Computed values

Formula	Symmetry	System	Theory	Remark	Result	lab value
GeSi5N8	I-4	neutral N vacancy (next to 1 Ge and 2 Si), 28-atom cell	HSE06	-	calculated width of the largest electronic gap close to E<sub>F</sub> 1.616 eV; calculated E<sub>gap</sub> (HOMO-LUMO) 1.218 eV; total spin magnetic moment of the cell 1 μB; largest local spin magnetic moment μ<sub>spin</sub> 0.176 μB	-
InGaN2	Cm	-	HSE06@PBE	-	calculated width of the largest electronic gap close to E<sub>F</sub> 1.468 eV; calculated E<sub>gap</sub> (HOMO-LUMO) 1.468 eV	In0.5Ga0.5N (alloy, wurtzite, P63mc): band gap = 1.75 eV (film, 295 K, optical absorption)
indium gallium aluminum oxide In<sub>2</sub>GaAlO<sub>6</sub>	#187	neutral O-site vacancy (next to 1 Al), supercell of 30 atoms	HSE06@PBE	-	calculated width of the largest electronic gap close to E<sub>F</sub> 1.801 eV; calculated E<sub>gap</sub> (HOMO-LUMO) 1.226 eV	-
GeO<sub>8</sub>SiSn<sub>2</sub>	#65	-	r2SCAN	-	calculated width of the largest electronic gap close to E<sub>F</sub> 2.257 eV; calculated E<sub>gap</sub> (HOMO-LUMO) 2.257 eV	-
yttrium scandium indium nitride YSc<sub>2</sub>In<sub>3</sub>N<sub>6</sub>	#8	neutral Sc-on-In antisite (site 1 of 3), supercell of 24 atoms	PBE	-	calculated width of the largest electronic gap close to E<sub>F</sub> 1.378 eV; calculated E<sub>gap</sub> (HOMO-LUMO) 1.378 eV	-
CN<sub>15</sub>Si<sub>12</sub>	#143	-	PBEsol0	doubtful	calculated width of the largest electronic gap close to E<sub>F</sub> 3.328 eV	-
magnesium cadmium selenide MgCdSe<sub>2</sub>	#122	neutral Mg-on-Cd antisite, supercell of 32 atoms	r²SCAN0	-	calculated width of the largest electronic gap close to E<sub>F</sub> 3.649 eV; calculated E<sub>gap</sub> (HOMO-LUMO) 3.649 eV	-
Hf2Sn2Se3S5	P1	N substituting for S (site 1 of 5), 1 in 10	HSE06	-	calculated width of the largest electronic gap close to E<sub>F</sub> 0.928 eV; calculated E<sub>gap</sub> (HOMO-LUMO) 0.000 eV	-
cubic zinc sulphide	-	neutral interstitial Zn, supercell of 32 atoms	LDA	-	calculated width of the largest electronic gap close to E<sub>F</sub> 1.511 eV; calculated E<sub>gap</sub> (HOMO-LUMO) 0.661 eV	undoped ZnS (β, F-43m): band gap = 3.66 eV
CInSSc	#156	neutral C-site vacancy, supercell of 36 atoms	r²SCANh	doubtful	calculated width of the largest electronic gap close to E<sub>F</sub> 0.716 eV	-
CdS<sub>2</sub>Se<sub>2</sub>Zn<sub>3</sub>	#156	P replacing S (next to 4 Zn), 1 out of 8	HSE06	-	calculated width of the largest electronic gap close to E<sub>F</sub> 1.911 eV; calculated E<sub>gap</sub> (HOMO-LUMO) 0.000 eV	-
cesium calcium hydride	#166	neutral Cs-site vacancy, 45-atom supercell, -1% in-plane biaxial strain, (111)-oriented in the ordered crystal's frame	PBE	-	calculated width of the largest electronic gap close to E<sub>F</sub> 3.094 eV; calculated E<sub>gap</sub> (HOMO-LUMO) 0.000 eV	-
corundum-type gallium(III) oxide	-	neutral O-site vacancy, supercell of 40 atoms	LDA	-	calculated width of the largest electronic gap close to E<sub>F</sub> 2.297 eV; calculated E<sub>gap</sub> (HOMO-LUMO) 2.297 eV	undoped Ga2O3 (α, corundum, R-3c): band gap = 5.1 eV
cadmium zinc selenide CdZn<sub>4</sub>Se<sub>5</sub>	#8	-	PBEsol	-	calculated width of the largest electronic gap close to E<sub>F</sub> 0.795 eV; calculated E<sub>gap</sub> (HOMO-LUMO) 0.795 eV	Cd0.2Zn0.8Se (alloy, zincblende, F-43m): band gap = 2.37 eV (film, 300 K, spectroscopic ellipsometry)
cadmium zinc sulfide CdZn<sub>5</sub>S<sub>6</sub>	#160	Al replacing Zn (site 4 of 5), doped with 20% aluminum	PBE+D3(BJ)	-	calculated width of the largest electronic gap close to E<sub>F</sub> 1.577 eV; calculated E<sub>gap</sub> (HOMO-LUMO) 0.000 eV	-
Be<sub>4</sub>MgSSe<sub>4</sub>	#44	-	HSE06@PBE	-	calculated width of the largest electronic gap close to E<sub>F</sub> 3.378 eV; calculated E<sub>gap</sub> (HOMO-LUMO) 3.378 eV	-
CGeSi<sub>10</sub>	#1	-	PBE0	-	calculated width of the largest electronic gap close to E<sub>F</sub> 1.450 eV; calculated E<sub>gap</sub> (HOMO-LUMO) 1.450 eV	-
Al<sub>4</sub>AsPSb<sub>2</sub>	#1	neutral Sb-on-P antisite, supercell of 32 atoms	r2SCAN	doubtful	calculated width of the largest electronic gap close to E<sub>F</sub> 1.009 eV	-
zinc cadmium oxide ZnCd<sub>3</sub>O<sub>4</sub>	#215	neutral Zn-site vacancy, supercell of 32 atoms	HSE06+D3(BJ)-ATM	-	calculated width of the largest electronic gap close to E<sub>F</sub> 0.977 eV; calculated E<sub>gap</sub> (HOMO-LUMO) 0.000 eV; largest local spin magnetic moment μ<sub>spin</sub> 0.384 μB	undoped ZnCd3O4 (alloy, Fm-3m): optical gap = 2.8 eV
magnesium zinc oxide MgZn<sub>3</sub>O<sub>4</sub>	#221	neutral Mg-site vacancy, supercell of 32 atoms	optB86b-vdW	doubtful: the moment doesn't fit the electron count, so bands are partly filled on this k-mesh	calculated width of the largest electronic gap close to E<sub>F</sub> 1.357 eV; calculated E<sub>gap</sub> (HOMO-LUMO) 0.000 eV	MgZn3O4 (alloy, P63mc): band gap = 3.83 eV (film, optical absorption)
InAlO3	P63/mmc	neutral F interstitial, 30-atom cell	PBE0	-	calculated width of the largest electronic gap close to E<sub>F</sub> 3.148 eV; calculated E<sub>gap</sub> (HOMO-LUMO) 1.196 eV; total spin magnetic moment of the cell 1 μB; largest local spin magnetic moment μ<sub>spin</sub> 0.539 μB	-
Al<sub>5</sub>As<sub>2</sub>P<sub>3</sub>	#160	-	PBEsol	-	calculated width of the largest electronic gap close to E<sub>F</sub> 1.222 eV; calculated E<sub>gap</sub> (HOMO-LUMO) 1.222 eV	-
Ge5SiN8	I-4	neutral N vacancy (next to 3 Ge), 28-atom cell	AM05	doubtful: the moment doesn't fit the electron count, so bands are partly filled on this k-mesh	calculated width of the largest electronic gap close to E<sub>F</sub> 0.569 eV; calculated E<sub>gap</sub> (HOMO-LUMO) 0.000 eV	-
hafnium zirconium oxide Hf<sub>3</sub>ZrO<sub>8</sub>	#121	neutral O-site vacancy (site 1 of 2), supercell of 24 atoms	LDA	-	calculated width of the largest electronic gap close to E<sub>F</sub> 2.601 eV; calculated E<sub>gap</sub> (HOMO-LUMO) 0.985 eV	-
MoSeTe<sub>3</sub>W	#156	-	PBE0@PBE	-	calculated width of the largest electronic gap close to E<sub>F</sub> 1.711 eV; calculated E<sub>gap</sub> (HOMO-LUMO) 1.711 eV	-
cryolite-type Cl<sub>6</sub>Na<sub>3</sub>Sc	-	-	PBEsol	-	calculated width of the largest electronic gap close to E<sub>F</sub> 3.971 eV; calculated E<sub>gap</sub> (HOMO-LUMO) 3.971 eV	-
magnesium zinc oxide Mg<sub>2</sub>ZnO<sub>3</sub>	#164	Al replacing Zn, doped with 25% aluminum	LAK	-	calculated width of the largest electronic gap close to E<sub>F</sub> 0.589 eV; calculated E<sub>gap</sub> (HOMO-LUMO) 0.000 eV	-
pyrite-type zinc diselenide	#205	-	vdW-DF	-	calculated width of the largest electronic gap close to E<sub>F</sub> 0.798 eV; calculated E<sub>gap</sub> (HOMO-LUMO) 0.798 eV	-
MgCdSn2O6	R3	Bi substituting for Sn (site 1 of 2), 1 in 8	HSEsol	-	calculated width of the largest electronic gap close to E<sub>F</sub> 1.397 eV; calculated E<sub>gap</sub> (HOMO-LUMO) 0.607 eV; total spin magnetic moment of the cell 1 μB; largest local spin magnetic moment μ<sub>spin</sub> 0.151 μB	-
indium gallium selenide In<sub>3</sub>GaSe<sub>4</sub>	#156	Te replacing Se (site 4 of 4), 1 out of 16	PBE+D4	-	calculated width of the largest electronic gap close to E<sub>F</sub> 0.249 eV; calculated E<sub>gap</sub> (HOMO-LUMO) 0.249 eV	-
hafnium titanate	#13	-	PBE0	-	calculated width of the largest electronic gap close to E<sub>F</sub> 5.274 eV; calculated E<sub>gap</sub> (HOMO-LUMO) 5.274 eV	HfTiO4 (orthorhombic, Pbcn): optical gap = 3.42 eV (film, annealed, indirect allowed transition, XPS Hf:Ti 0.38:0.62, optical absorption)
Ag3AsS3	R3c	Pb substituting for As, 1 in 4	PBE+D3	-	calculated width of the largest electronic gap close to E<sub>F</sub> 0.818 eV; calculated E<sub>gap</sub> (HOMO-LUMO) 0.000 eV	undoped Ag3AsS3 (R3c): optical gap = 2.01 eV (with the transitions taken as indirect, at an unstated temperature, from a Tauc plot)